Q: What does CHGNet 0.3.0 (machine-learned potential) give for TaW (Cmmm, no. 65) (-1.2% biaxial strain in the (100) plane)?
A: The elastic strain energy is 2.372 meV per atom and the ⟨σ∥⟩ (tension positive) is -1.920 GPa.

Q: What does DFT-LDA give for fcc Ag?
A: The mean density of states in a window of roughly ±0.2 eV centred on EF is 0.256 states/eV per atom, the average Fermi velocity is 14.37 10⁵ m/s, the Hill shear modulus is 38.19 GPa, the E_VRH is 105.0 GPa, the elastic tensor component C11 is 166.0 GPa and the elastic tensor component C12 is 125.3 GPa.
Experimentally, it has a shear modulus of 30.3 GPa (293 K, isotropic aggregate), a Young's modulus of 82.7 GPa (isotropic), a C11 of 122.2 GPa and a C12 of 93.4 GPa (fcc, 298 K).

Task: estimate the EAM (force field) result for AlCu (R-3m, no. 166) (remark: doubtful: it relaxed to a cell whose proportions differ from the given one's by over 8%).
Answer: lowest ω_opt(Γ) (< 0 if imaginary) 113.5 cm⁻¹

Task: estimate the DFT (PBE) result for Y2HfTiO7 (Cm, no. 8).
Answer: lowest ω_opt(Γ) (< 0 if imaginary) 93.54 cm⁻¹, direction-averaged optical dielectric constant 3.843 and long-wavelength index of refraction (isotropic average) 1.960

Task: estimate the DFT (PBEsol) result for LiNiOS (P3m1, no. 156).
Answer: mass per unit volume 4.260 g/cm^3, mean nearest-neighbour distance 2.101 angstrom, lattice parameter a 3.005 angstrom, unit-cell edge length c 5.667 angstrom and mean distance between the nickel site and the 7 closest atoms 2.147 angstrom

Q: What does DFT (PBEsol) give for Sn2CGe (P-4m2, no. 115)?
A: The mass per unit volume is 6.179 g/cm^3, the mean nearest-neighbour distance is 2.351 angstrom, the lattice parameter a is 3.909 angstrom, the unit-cell edge length c is 5.663 angstrom and the mean distance between the tin site and the 2 closest atoms is 2.280 angstrom.

Task: estimate the DFT (PBEsol) result for Fe2Si3 (P-4c2, no. 116).
Answer: lowest ω_opt(Γ) (< 0 if imaginary) 57.03 cm⁻¹

Q: What does r2SCAN meta-GGA give for Cs2RbNiF6 (C2/m)?
A: The net magnetization is 0.10 μB per atom.

Q: What does DFT (PBE) give for ordered CdSe0.2Te0.8 (I4/mmm, no. 139)?
A: The cell volume per atom is 28.2 Å³ per atom.

Q: What does PW91 give for ordered Sc0.875In0.125N (Cmmm, no. 65) (remark: doubtful: the gap is so narrow that the bands may be inverted)?
A: The harmonic average of the effective mass of holes over crystal directions is 0.384 m0.

Q: What does DFT (PBEsol) give for Tl4AsF (R-3m, no. 166) (+1% uniaxial strain along [11-20])?
A: The unit-cell edge length c is 18.48 angstrom, the mass per unit volume is 9.886 g/cm^3, the mean nearest-neighbour distance is 2.690 angstrom, the minimum first-shell distance around Tl is 2.469 angstrom and the longest center-to-vertex distance in the Tl coordination polyhedron is 3.124 angstrom.

Q: What does SevenNet-0 (machine-learned potential) give for CoNi3Pt8 (Pm-3m)?
A: The lowest ω_opt(Γ) (< 0 if imaginary) is -41.39 cm⁻¹.

Q: What does HSE06@PBE give for In2Ga2AlAs5 (Cm, no. 8) (+0.5% uniaxial strain along [001])?
A: The calculated electronic band gap is 0.86 eV.

Task: estimate the DFT-LDA result for VTa2N3 (P-6m2, no. 187) (remark: doubtful).
Answer: mean density of states in a window of roughly ±0.2 eV centred on EF 0.085 states/eV per atom

Q: What does DFT (PBEsol) give for Nb3CrC2 (Cm, no. 8)?
A: The E_form is -0.38 eV per atom.

Task: estimate the DFT (PBEsol) result for Sr2ScNbO6 (Amm2).
Answer: cell volume per atom 13.2 Å³ per atom